{"compound": "NdCuIn3", "space_group": "I4mm, No. 107", "method": "PBEsol", "net magnetic moment μ [μB/atom]": 0.71}
{"compound": "MnRh", "space_group": "Pm-3m, No. 221", "method": "HSE06", "average DOS within approximately ±0.2 eV of the Fermi level [states/eV per atom]": 0.661, "spin polarisation of the electronic states near the Fermi level [%]": 46.57, "max. atomic spin moment m_s [Bohr magnetons]": 4.192, "measured": "MnRh (tetragonal CuAu (L1_0) type, P4/mmm): ordered moment = 2.3 μB (for Mn, 77 K, neutron diffraction)"}
{"compound": "TaWSe5", "space_group": "C2/c, No. 15", "method": "GAM", "volume per atom [Å³ per atom]": 25.9}
{"compound": "Bi2TeO6", "space_group": "Aea2, No. 41", "method": "DSH", "strong optical absorption onset E_onset at 10 μm⁻¹ [eV]": 4.572, "reflectivity R(λ = 589 nm) [%]": 14.23, "RI at 589 nm": 2.212, "Im(ñ) at 589 nm": 0.000, "RI at 193 nm": 2.954, "Im(ñ) at 193 nm": 0.567}
{"compound": "C6Cl6 (perchlorobenzene)", "space_group": "P21/c, No. 14", "method": "rev-vdW-DF2", "remark": "doubtful: the pseudopotential, basis or grid may have caused an error", "m_e* [m0]": 2.82}
{"compound": "CaCdZnSi2", "space_group": "I-4m2, No. 119", "method": "HSE06", "average DOS within approximately ±0.2 eV of the Fermi level [states/eV per atom]": 0.158}
{"compound": "Hg3PI3", "space_group": "Pm, No. 6", "method": "r²SCAN", "bulk elastic modulus [GPa]": 18}
{"compound": "Ca4Cu3Zn", "space_group": "Pmm2, No. 25", "method": "HSE06", "computed energy band gap [eV]": 0.00}
{"compound": "Ba4CuAgAu2O8", "space_group": "I4/mmm, No. 139", "system": "at 7.5 GPa", "method": "r²SCAN", "relative volume variation [%]": -7.916}
{"compound": "magnesium metasilicate post-perovskite", "space_group": "Cmcm, No. 63", "system": "-3% biaxial strain in the (001) plane, other dimensions held", "method": "HSE06", "strong optical absorption onset E_onset at 10 μm⁻¹ [eV]": 9.449, "reflectivity R(λ = 589 nm) [%]": 6.683, "RI at 589 nm": 1.697, "Im(ñ) at 589 nm": 0.000, "RI at 193 nm": 1.803, "Im(ñ) at 193 nm": 0.000, "measured": "unstrained MgSiO3 (enstatite): refractive index = 1.65 (approximate average index)"}
{"compound": "WN (tungsten mononitride)", "space_group": "P63mc, No. 186", "system": "+0.8% biaxial strain in the (0001) plane", "method": "PET-OMAD-S (machine-learned potential)", "volume per atom [Å³ per atom]": 10.1, "measured": "unstrained WN (P-6m2): volume = 10.23 Å³/atom (diffraction)"}
{"compound": "L10 NiPt", "space_group": "P4/mmm", "system": "+2.4% biaxial strain in the (100) plane, other dimensions held", "method": "PET-OMat-S (machine-learned potential)", "strain energy per atom [meV/atom]": 21.05, "mean in-plane stress σ_∥ (positive = tensile) [GPa]": 9.976}
{"compound": "Ni6AgAuZn4", "space_group": "I4/mmm, No. 139", "method": "r²SCAN", "formation enthalpy [eV per atom]": -0.10}
{"compound": "Y3ScO6", "space_group": "R3, No. 146", "system": "+1.6% uniaxial strain along [0001], other dimensions held", "method": "revM11", "computed direct gap E_g,dir [eV]": 11.71}
{"compound": "BaCuZn3", "space_group": "Pm-3m, No. 221", "method": "r²SCAN", "volumetric mass density [g/cm3]": 6.048, "nearest-neighbor distance averaged over all atoms [Å]": 2.586, "a-axis length [Å]": 4.777, "mean Cu-site bond distance (CN = 6) [Å]": 2.388}
{"compound": "Ti4Al", "space_group": "I4/mmm, No. 139", "method": "r²SCAN", "average DOS within approximately ±0.2 eV of the Fermi level [states/eV per atom]": 1.157}